DFT results

PBE+U gives rutile NbO2 [P4_2/mnm, No. 136] a mean atomic volume of 12 Å³ per atom. In experiments on NbO2 (I41/a), the volume is 11.71 Å³/atom (diffraction). MS2 gives B2 AuMg [Pm-3m] a mean atomic volume of 17 Å³ per atom. Experimentally, it has a volume of 17.48 Å³/atom (diffraction). PBEsol predicts that GaAl6P7 [R3m] has a mean atomic volume of 20 Å³ per atom. PBE gives tantalum silicide (Ta2Si) [I4/mcm, No. 140] a mean atomic volume of 16 Å³ per atom.